Simulation summary

- cubic NaMoF₆ in #225, (0 0 1)-oriented surface, 12.5 Å thick film: optB88-vdW computed energy gap 0.00 eV
- CeTi2O6 in P-31m: SevenNet-l3i5 (machine-learned potential) E_f -3.15 eV per atom [measured: CeTi2O6 (C2/m): formation enthalpy -2949 kJ/mol, or -3.396 eV/atom (298 K, oxide melt drop solution calorimetry)]